First-principles data

Q: What does HSE06 give for monoclinic Ni₈SnGe in #12?
A: The average volume per atom is 12.7 Å³ per atom.

Q: What does r2SCAN give for tetragonal HfNbSi₂As₂ in #99?
A: The bulk resistivity × MFP, c direction is 61.94 10⁻¹⁶ Ω m².

Q: What does EAM (force field) give for tetragonal AlNiPt₂ in #123?
A: The average volume per atom is 13.9 Å³ per atom.

Task: estimate the MS0 result for PtPd3 in I4/mmm.
Answer: near-Fermi-level density of states (DOS, window half-width ≈ 0.2 eV) 1.795 states/eV per atom, average Fermi velocity 2.880 10⁵ m/s and ΔE relative to Pm-3m 9.74 meV atom⁻¹

Q: What does HSE06 give for tetragonal CaRu₂Ge₂ in #139?
A: The minimum optical phonon frequency ω_min at the Γ point (imaginary modes negative) is 146.7 1/cm.

Task: estimate the PBEsol result for tetragonal ZrSnO₄ in #109.
Answer: K0 199 GPa

Q: What does HSE06 give for tetragonal Ga₄AsPSb₂ in #82 (+1.5% uniaxial strain along [100])?
A: The minimum optical phonon frequency ω_min at the Γ point (imaginary modes negative) is 72.16 1/cm.

As measured, SrTa2O6 (orthorhombic, Pnma) has a band gap of 4.4 eV.
Q: What does HSE06 give for monoclinic SrTa₂O₆ in #12?
A: The calculated lowest direct band-gap energy E_dir is 5.805 eV.

Q: What does BLYP give for hexagonal La₂PtPdP₂ in #187 (+2% biaxial strain in the (0001) plane) (remark: without LO-TO splitting)?
A: The top zone-centre optical mode is 209 1/cm.

Task: estimate the rSCAN result for rhombohedral Al₇N₃Sb₄ in #146.
Answer: effective mass of electrons 0.44 m0

Q: What does r2SCAN give for cubic MoSi in #221?
A: The a-axis length is 3.030 angstrom, the calculated density is 7.406 g/cm3 and the mean nearest-neighbour distance is 2.624 angstrom.

Q: What does PET-OMat-S (machine-learned potential) give for monoclinic Ba₅S₄Se in #12?
A: The minimum optical phonon frequency ω_min at the Γ point (imaginary modes negative) is 57.54 1/cm.

Task: estimate the rigid-ion Morse (force field) result for cubic Mg₄TiSiO₈ in #216.
Answer: K0 165 GPa

As measured, Si (Fd-3m) at ambient pressure has a volume of 20.02 Å³/atom (298 K, diffraction).
Task: estimate the EDIP (force field) result for Si in C2/m (at 1 GPa).
Answer: average volume per atom 21.1 Å³ per atom

Q: What does PBEsol give for tetragonal ZrGaAl₂ in #139?
A: The single-crystal elastic constant C13 is 45.39 GPa, the single-crystal elastic constant C33 is 212.6 GPa, the single-crystal elastic constant C44 is 88.20 GPa, the ħω_p (directional average) is 4.741 eV, the ωp (basal plane) is 4.906 eV and the intraband plasma energy for polarisation parallel to the c axis is 4.392 eV.

Task: estimate the PBEsol result for tetragonal NaAlS₂ in #122.
Answer: K0 36 GPa

Q: What does LDA give for cubic In₄LaY in #216?
A: The enthalpy of formation is -0.50 eV per atom.

Q: What does LDA give for WP in P63/mmc (started as wurtzite)?
A: The near-Fermi-level density of states (DOS, window half-width ≈ 0.2 eV) is 0.949 states/eV per atom and the average Fermi velocity is 4.030 10⁵ m/s.

In experiments on AgAlS2 (I-42d) at ambient pressure, the band gap is 3.13 eV (single crystal, room-temperature gap).
Task: estimate the r²SCANh result for chalcopyrite AgAlS₂ in #122 (at 1 GPa).
Answer: calculated lowest direct band-gap energy E_dir 3.234 eV

In experiments on unstrained ReO3 (Pm-3m), the resistivity is 10 μΩ cm (300 K).
Q: What does r2SCAN give for cubic ReO₃ in #221 (+0.5% uniaxial strain along [111])?
A: The resistivity ρ at 300 K is 6.0 micro-ohm cm.

Q: What does PBEsol give for B19 WIr in #51 (-1.5% biaxial strain in the (100) plane)?
A: The minimum optical phonon frequency ω_min at the Γ point (imaginary modes negative) is 98.47 1/cm.

Q: What does PET-OMAD-S (machine-learned potential) give for tetragonal Rb₂H₂S in #139?
A: The Voigt–Reuss–Hill shear modulus is 15.00 GPa, the polycrystalline Young's modulus (Hill) is 35.42 GPa, the single-crystal elastic constant C11 is 41.21 GPa, the single-crystal elastic constant C12 is 16.72 GPa, the single-crystal elastic constant C13 is 2.30 GPa and the single-crystal elastic constant C33 is 42.63 GPa.

Q: What does r2SCAN give for monoclinic Cs₂SrMg₂S₄ in #12 (-0.8% biaxial strain in the (001) plane)?
A: The calculated lowest direct band-gap energy E_dir is 3.350 eV.

Q: What does PBEsol give for triclinic ZnCd₃Al₄As₄O₄ in #1?
A: The harmonic mean of the directional hole effective masses is 0.586 m0, the Voigt–Reuss–Hill shear modulus is 23.26 GPa, the polycrystalline Young's modulus (Hill) is 63.38 GPa, the maximum zone-centre vibrational frequency of the computational cell is 662.5 1/cm, the energy relative to the composition-weighted average of ZnAlAsO and CdAlAsO in their Pca21 forms is -1.533 meV atom⁻¹ and the Poisson's ratio νH in the Hill approximation is 0.362.